First-principles data

crystal & space group & method & remark & result & observed \\
\hline
Mn4VO5 & C2/m & r2SCAN+U & - & ΔH_f -2.00 eV per atom & - \\
FeCr2Te4 & C2/m & DFT-r2SCAN & - & ΔH_f -0.31 eV per atom & - \\
ScTi2Cl6 & C2 & r2SCAN+U+rVV10 & - & computed band gap 0.87 eV & - \\
CsSmCdSe3 & Cmcm & DFT-r2SCAN & - & mean atomic volume 33.0 Å^3/atom & volume = 31.66 Å³/atom (153 K, diffraction) \\
LiBPO4F & Cc & DFT-r2SCAN & - & ΔH_f -2.63 eV per atom & - \\
GaGe2As3 & R3m & r2SCAN+D4 & - & ρ 5.33 g cm⁻³; density of states at the Fermi energy 0.063 per eV per atom & - \\
Sr7Co2O10 & Imm2 & DFT-r2SCAN & the magnetic order is undecided & maximum atomic magnetic moment μ_max 2.14 μB; spontaneous magnetization 0.00 T; absolute spin polarisation at the Fermi level 0.0 %; energy advantage of parallel spin alignment over the best alternative arrangement -1 meV per magnetic atom & - \\
Gd2CuMnO6 & P2_1/c & DFT-PBE & - & mean atomic volume 11.5 Å^3/atom & - \\
Co2CrCl6 & Pnnm & r2SCAN+U+rVV10 & - & computed band gap 1.08 eV & - \\
GdCoGe & Pnma & DFT-r2SCAN & - & mean atomic volume 18.0 Å^3/atom & - \\
Na2Ti2TeO8 & P4_32_12 & r2SCAN+rVV10 & - & bulk modulus B 66 GPa & - \\
Cs4Na2Ir2O9 & Fmmm & DFT-r2SCAN & - & maximum atomic magnetic moment μ_max 0.85 μB; spontaneous magnetization 0.03 T; absolute spin polarisation at the Fermi level 0.0 %; energy advantage of parallel spin alignment over the best alternative arrangement -6 meV per magnetic atom & - \\